LaB6 (space group Pm-3m)
functional: DFT-PBEsol
average volume per atom: 10.1 Å³ per atom
expt.: volume 10.26 Å³/atom (diffraction)

FeNiO2 (space group C2/m), (100) biaxial strain, ε = +1%
functional: MACE-MPA-0 (machine-learned potential)
average volume per atom: 10.3 Å³ per atom

LaCoAl4 (space group Pmma), -0.8% [001] uniaxial strain
functional: CHGNet 0.3.0 (machine-learned potential)
average volume per atom: 18.3 Å³ per atom
expt.: unstrained LaCoAl4 (Pmma): volume 18.40 Å³/atom (diffraction)

ordered Al0.25In0.75P0.25As0.75 (space group Pm), P = 1.5 GPa
functional: DFT-PBE
average volume per atom: 26.3 Å³ per atom

Ti4CrAlN2 (space group P-6m2), -0.5% [0001] uniaxial strain
functional: MACE-MPA-0 (machine-learned potential)
average volume per atom: 12.8 Å³ per atom

LaScAl2O6 (space group P4/mmm), P = 5 GPa
functional: DFT-PBE
average volume per atom: 10.2 Å³ per atom

ordered Mg0.25Zn0.75O (space group P3m1), -1% [0001] uniaxial strain
functional: rigid-ion Morse (force field)
average volume per atom: 11.7 Å³ per atom

Ti3V2N5 (space group Immm)
functional: MACE-MPA-0 (machine-learned potential)
average volume per atom: 9.1 Å³ per atom